Calculated properties

Q: What does MACE-MPA-0+D3(BJ) (machine-learned potential) give for HfSn3O8 (Cmmm) (-1.5% biaxial strain in the (100) plane)?
A: The volume is 12 Å³/atom.

Q: What does r2SCAN give for monoclinic lithium metaniobate (C2/m)?
A: The volume is 12 Å³/atom.
Experiment gives LiNbO3 (R3c) a volume of 10.62 Å³/atom (diffraction).

Task: estimate the r2SCAN result for trigonal tin monocarbide (P3m1).
Answer: volume 17 Å³/atom

Q: What does PBEsol give for rhombohedral C1 N3 Ti2 Zr2 (R3m)?
A: The volume is 11 Å³/atom.

Q: What does r2SCAN+rVV10 give for tetragonal Mn3 Pt5 (P4/mmm) (remark: not the ground state)?
A: The volume is 15 Å³/atom.

Task: estimate the PBEsol result for monoclinic Br2 Cl4 Hf1 Rb2 (C2/m).
Answer: volume 30 Å³/atom

Q: What does LDA give for rhombohedral F6 Sn1 Sr1 (R-3m)?
A: The volume is 13 Å³/atom.

Q: What does PET-MAD-S 1.6+D3(BJ) (machine-learned potential) give for fcc argon?
A: The volume is 37 Å³/atom.

Q: What does MACE-MPA-0 (machine-learned potential) give for Ba4Hf3O10 (I4/mmm)?
A: The volume is 16 Å³/atom.

Q: What does PBEsol give for Co5GaC2 (Immm) (-0.5% biaxial strain in the (001) plane)?
A: The volume is 9 Å³/atom.

Q: What does r2SCAN give for tetragonal Cu2 O2 Sr1 (I4_1/amd) (-2% biaxial strain in the (100) plane)?
A: The volume is 14 Å³/atom.

Q: What does PBEsol give for monoclinic Hf2 Si2 Ti1 (C2/m)?
A: The volume is 17 Å³/atom.

Q: What does PBEsol give for monoclinic Bi4 Ge1 Se3 (P2/c)?
A: The volume is 27 Å³/atom.

Task: estimate the MACE-MPA-0 (machine-learned potential) result for monoclinic As2 P3 Te1 Y6 (C2/m).
Answer: volume 24 Å³/atom

Q: What does r2SCAN+D3(BJ) give for paraelectric thiourea (thiocarbamide) (at 1.5 GPa)?
A: The volume is 10 Å³/atom.
Measurements on CH4N2S (Pnma) at ambient pressure find a volume of 11.27 Å³/atom (diffraction).

Task: estimate the PET-OMat-S (machine-learned potential) result for cubic Ca1 Co3 O12 V4 (Im-3).
Answer: volume 10 Å³/atom